Computed values

- NiMnMoO$_{6}$ (P312): r²SCAN+U volume 10.3 Å3/atom
- YSeCl$_{7}$ (R3): r²SCAN+D4 volume 28.6 Å3/atom
- Ni₄SmGe (#65): PBE volume 14.4 Å3/atom
- ThRhH5 (Pmc21): r²SCAN volume 9.4 Å3/atom
- BaBeO$_{2}$ (Cmce): r²SCAN volume 13.0 Å3/atom
- BaCuP (P2$_{1}$3): r²SCAN+rVV10 volume 22.6 Å3/atom
- YCo$_{4}$Ni$_{8}$ (I4/mmm): r²SCAN volume 11.9 Å3/atom
- NaCaVF$_{5}$ (C2/m): r²SCAN+U volume 14.1 Å3/atom
- Ti$_{7}$Mo$_{2}$Al$_{5}$ (R-3m): PBE volume 16.1 Å3/atom
- RbGaS$_{2}$ (C2/c): PBE volume 30.7 Å3/atom
- TlCuO2 (Cmcm): r²SCAN+rVV10 volume 16.1 Å3/atom
- Na$_{3}$La$_{2}$YGe$_{3}$ (Amm2): r²SCAN volume 25.6 Å3/atom
- CaOsSi (P4/nmm), no spin: r²SCAN volume 20.2 Å3/atom
- wurtzite BeO: PBE volume 7.0 Å3/atom [experimental value: volume = 6.90 Å³/atom (diffraction)]
- MnVF$_{6}$ (R-3): r²SCAN volume 12.9 Å3/atom
- KZr$_{2}$Ge$_{2}$Te$_{2}$ (I4/mmm): r²SCAN volume 24.8 Å3/atom
- LiB$_{3}$C (P4/mbm): r²SCAN volume 8.8 Å3/atom
- RbTaF$_{6}$ (R-3): r²SCAN volume 16.2 Å3/atom
- CoAlO$_{3}$ (R3c): r²SCAN+U volume 8.5 Å3/atom
- AcTh$_{2}$PS$_{4}$ (I4/mcm): r²SCAN+rVV10 volume 24.1 Å3/atom
- GaSbCl$_{6}$ (Cc): r²SCAN+rVV10 volume 33.1 Å3/atom [experimental value: GaSbCl6 (P21/c): volume = 29.48 Å³/atom (diffraction)]
- KAu3S2 (R-3m): HSEsol volume 29.7 Å3/atom
- LiOH·4H$_{2}$O (P1): r²SCAN volume 6.8 Å3/atom
- Sr$_{2}$MnReO$_{6}$ (I4/mmm): r²SCAN volume 12.4 Å3/atom